DFT results

Al$_{2}$RhFe$_{2}$ (I4/mmm, No. 139) by r²SCAN → average volume per atom 12.7 Å^3/atom
AlB2-type yttrium disilicide by LDA → average volume per atom 18.1 Å^3/atom [experiment: volume = 17.53 Å³/atom (diffraction)]
PdHg$_{5}$Ag$_{12}$Ge$_{6}$S$_{24}$ (P1, No. 1) by r2SCANh → average volume per atom 22.8 Å^3/atom
PbPtF6 (R-3) by r2SCAN+rVV10 → average volume per atom 12.8 Å^3/atom
SnSi$_{35}$C$_{36}$ (P3m1, No. 156) by HSE06+D3 → average volume per atom 10.2 Å^3/atom
Ga5SbAs4 (I-4) by r²SCAN → average volume per atom 23.9 Å^3/atom
Pt$_{3}$NiCs$_{2}$Ge$_{4}$ (P1, No. 1) by r²SCAN → average volume per atom 23.3 Å^3/atom
PdAsTe (P2$_{1}$3, No. 198) by r²SCAN → average volume per atom 21.5 Å^3/atom
AgLa$_{4}$NaO$_{8}$ (Pmna, No. 53) by r²SCAN → average volume per atom 15.3 Å^3/atom
Fr$_{2}$Si$_{4}$O$_{9}$ (P6$_{3}$/m, No. 176) by HSEsol → average volume per atom 13.3 Å^3/atom
Li4RhH4 (I4/m) by PBEsol → average volume per atom 8.7 Å^3/atom [experiment: volume = 9.18 Å³/atom (diffraction)]
Pd$_{3}$Ca$_{2}$O$_{8}$ (C2/m, No. 12) by r²SCAN → average volume per atom 12.7 Å^3/atom
HfThO$_{4}$ (I4$_{1}$/a, No. 88) by r²SCAN → average volume per atom 13.4 Å^3/atom
TiAl (titanium aluminide) (R$\bar{3}$m, No. 166) by r²SCAN → average volume per atom 16.1 Å^3/atom
TlLiNaRbF$_{6}$ (P2$_{1}$/c, No. 14) by r²SCAN → average volume per atom 14.8 Å^3/atom
Ni$_{2}$Pr$_{2}$Li (P4/mbm, No. 127) by r²SCAN → average volume per atom 21.9 Å^3/atom
Hf4C3N (Pm-3m) by r²SCAN → average volume per atom 12.2 Å^3/atom
CdZnSn2As4 (I-4) by r2SCAN+rVV10 → average volume per atom 26.4 Å^3/atom
Si$_{8}$BC$_{6}$N (P$\bar{4}$2m, No. 111) by r²SCAN → average volume per atom 10.5 Å^3/atom
Ga$_{2}$Nb$_{2}$TaC$_{2}$ (P6$_{3}$/mmc, No. 194) by r²SCAN → average volume per atom 14.3 Å^3/atom
Cs2MgSnS4 (C2) by r2SCAN+rVV10 → average volume per atom 32.7 Å^3/atom
ZnTa$_{3}$Si$_{5}$ (C2, No. 5) by LDA → average volume per atom 14.3 Å^3/atom
Li2MgSnSe4 (Aem2) by r2SCAN+rVV10 → average volume per atom 25.4 Å^3/atom
FeLuC$_{2}$ (Amm2, No. 38) by PBEsol → average volume per atom 11.1 Å^3/atom